Calculated properties

Calculations on the (100) surface of ordered Sn₀.₅Ge₀.₅ [#12] (10.7 Å film) with DFT-PBEsol yield a work function of 4.32 eV.

With optB88-vdW, we obtain for a freestanding sheet of 1T-TaSe₂ (4 layers) a work function of 4.99 eV. Experiment gives TaSe2 (P63/mmc) a work function of 5.5 eV (film, 4 layers, in-situ ultraviolet photoemission).

Calculations on a freestanding sheet of ordered Zr₀.₅Ti₀.₅SnSe₄ [#10] (1 layer) with PBE+D3(BJ) yield a work function of 5.66 eV.

With AM05, we obtain for the (100) surface of AgCuIn4 [I422] (13.5 Å film) a work function of 3.76 eV.

With DFT (LDA), we obtain for a (0001) surface slab of Ag (about 7 Å thick, with Cu for the outermost Ag) a work function of 4.59 eV.

With DFT-PBE, we obtain for the (001) surface of PdSe₂ [#205] (6.2 Å film) a work function of 5.11 eV. When PdSe2 (puckered pentagonal layered, Pbca) is measured, the work function is 4.88 eV (film, 20 layers, Kelvin probe force microscopy).

Calculations on the (001) surface of Pd (7.8 Å film) with BLYP yield a work function of 4.92 eV. When Pd (Fm-3m) is measured, the work function is 4.99 eV (Richardson value, thermionic emission).

With DFT-r2SCAN, we obtain for the (110) surface of blue gold (In₂Au) (11.6 Å film) a work function of 4.33 eV.

With PW91, we obtain for the (010) surface of CoFeB₂ [#26] (3.9 Å film) a work function of 4.54 eV.

Calculations on the (001) surface of Mo₂W [#69] (13.3 Å film) with optB88-vdW yield a work function of 4.79 eV.

Calculations on the (010) surface of Hf5NbC6 [C2/m] (9.8 Å film) with PW91 yield a work function of 2.91 eV.

Calculations on the (010) surface of Co₂VTiSi₂ [#11] (7.3 Å film) with DFT-PBE yield a work function of 4.55 eV.

With DFT-PBE, we obtain for a (101) surface slab of FeNi (about 10 Å thick ({111} on the underlying cubic axes), with Al for the outermost Fe) a work function of 4.57 eV.

With DFT-PBE, we obtain for a (010) surface slab of ordered WGe₀.₅Si₁.₅ (about 12 Å thick ({110} on the underlying tetragonal axes), with Hf for the outermost Ge) a work function of 4.11 eV.

Calculations on the (010) surface of NiPtCoFe₃ [#38] (7.4 Å film) with DFT-r2SCAN yield a work function of 4.65 eV.

With WC, we obtain for the (100) surface of PdPtGeSi [#31] (3.6 Å film) a work function of 4.84 eV.